Computed values

According to r2SCAN meta-GGA, fcc strontium has a Voigt–Reuss–Hill shear modulus of 5.97 GPa, a Young's modulus E in the Hill approximation of 15.38 GPa, a C11 of 15.26 GPa, a C12 of 10.61 GPa, a C44 of 10.98 GPa and a Poisson's ratio (Voigt–Reuss–Hill average) of 0.289. Experiment gives Sr (Fm-3m) a shear modulus of 6.2 GPa (α (fcc)), a Young's modulus of 15.7 GPa (fcc, 300 K, annealed), a C11 of 17 GPa (from measured phonon spectra), a C12 of 9.9 GPa (single crystal, 298 K), a C44 of 9.9 GPa (from measured phonon spectra) and a Poisson's ratio of 0.28 (fcc, polycrystal, derived from measured elastic moduli).
According to DFT (PBEsol), wurtzite boron phosphide (external pressure of 4 GPa) has a Voigt–Reuss–Hill shear modulus of 168.5 GPa, a Young's modulus E in the Hill approximation of 387.8 GPa, a C11 of 436.0 GPa, a C12 of 74.97 GPa and a C13 of 37.36 GPa. In the lab, BP (F-43m) at ambient pressure shows a shear modulus of 157 GPa (polycrystal, derived from nanoindentation modulus and X-ray bulk modulus) and a Young's modulus of 324 GPa.